Experiment gives unstrained ZnTe (F-43m) a band gap of 2.26 eV. We ran HSE06@PBE on zinc telluride (P6$_{3}$mc, hexagonal) (-0.75% uniaxial strain along [11-20]) and found that its calculated E$_{g}$ (direct) is 2.237 eV.
As measured, GaSe (P63mc) has a band gap of 2.3 eV (film, 3 layers, 77 K, scanning tunnelling spectroscopy). We ran PBE0@PBE on δ-gallium selenide (+3% biaxial strain in the (0001) plane) and found that its calculated E$_{g}$ (direct) is 1.347 eV.
We ran PBE on GeSi$_{3}$O$_{8}$ (Cmmm, orthorhombic) and found that its calculated E$_{g}$ (direct) is 3.550 eV.
When LuGaO$_{3}$ (P6$_{3}$/mmc, hexagonal) is calculated with rSCAN, the calculated E$_{g}$ (direct) is 3.135 eV.
When SiGe (Ama2) (+4.5% shear strain between [001] and [010]) is calculated with GFN1-xTB (tight binding) (remark: doubtful: the gap is so narrow that the bands may be crossed or inverted), the calculated E$_{g}$ (direct) is 0.283 eV.
In experiments on PbBiO2Cl (Cmcm), the optical gap is 2.45 eV (at an unstated temperature, by diffuse reflectance, on a powder). When PbBiO2Cl (Cmcm) is calculated with HSE06@PBE, the calculated E$_{g}$ (direct) is 2.977 eV.
When a two-dimensional (2D) nanosheet of Hf$_{2}$PtS$_{5}$Se is calculated with HSE06, the calculated E$_{g}$ (direct) is 2.029 eV.
When Sc8YInN10 (P-1) is calculated with PBE, the calculated E$_{g}$ (direct) is 0.932 eV.
We ran PBE0 on Sn7Si (P3m1) (remark: doubtful) and found that its calculated E$_{g}$ (direct) is 0.313 eV.
We ran LDA on MgTaNbO6 (P42nm) and found that its calculated E$_{g}$ (direct) is 2.517 eV.
We ran HSE06 on shandite Co$_{3}$InSnS$_{2}$ (+2.25% shear strain between [11-20] and [0001]) (remark: doubtful: the step to a band edge, which was taken from another method's bands, may not hold here) and found that its calculated E$_{g}$ (direct) is 0.904 eV.
When In3GaAl2N6 (Cm) (-3% uniaxial strain along [100], other dimensions held) is calculated with PBEsol, the calculated E$_{g}$ (direct) is 0.695 eV.
We ran HSE06@PBE on CdZnSiO$_{4}$ (Pmc2$_{1}$, orthorhombic) (at 4 GPa) and found that its calculated E$_{g}$ (direct) is 3.179 eV.
We ran LDA on Bi$_{3}$AsSe$_{3}$ (R3m, rhombohedral) and found that its calculated E$_{g}$ (direct) is 0.907 eV.
When InHF$_{2}$ (P4/mmm, tetragonal) is calculated with r2SCAN, the calculated E$_{g}$ (direct) is 3.073 eV.
We ran r2SCAN on ZrSnGe$_{4}$Si$_{2}$O$_{16}$ (Cm, monoclinic) (-1.6% uniaxial strain along [001]) and found that its calculated E$_{g}$ (direct) is 2.938 eV.
We ran PBEsol on YInAlN3 (Imm2) (at 16 GPa) and found that its calculated E$_{g}$ (direct) is 1.821 eV.
When LaBiAl$_{2}$O$_{6}$ (I-42m, tetragonal) (on the lattice of LaYAl2O6) is calculated with HSE06, the calculated E$_{g}$ (direct) is 3.984 eV.
When CsBiO$_{2}$ (R-3m, rhombohedral) is calculated with mBJ, the calculated E$_{g}$ (direct) is 2.392 eV.
When unstrained AlSb (zincblende, F-43m) is measured, the smallest direct gap is 2.22 eV. When wurtzite aluminum antimonide (P6$_{3}$mc, hexagonal) (+0.5% biaxial strain in the (11-20) plane) is calculated with PBEsol, the calculated E$_{g}$ (direct) is 0.944 eV.
We ran PBE0@PBE on NaAgNb$_{2}$O$_{6}$ (R3, rhombohedral) and found that its calculated E$_{g}$ (direct) is 4.961 eV.
When Na2PtH6 (Fm-3m) (+3% biaxial strain in the (001) plane, other dimensions held) is calculated with HSE06@PBE, the calculated E$_{g}$ (direct) is 5.273 eV.
We ran PBE+D3 on a two-dimensional (2D) nanosheet of bismuth tellurochloride (-0.8% uniaxial strain along a shortest lattice vector) and found that its calculated E$_{g}$ (direct) is 1.875 eV.
We ran PBE on K$_{2}$ClBr (P4/mmm, tetragonal) (at 1.5 GPa) and found that its calculated E$_{g}$ (direct) is 4.858 eV.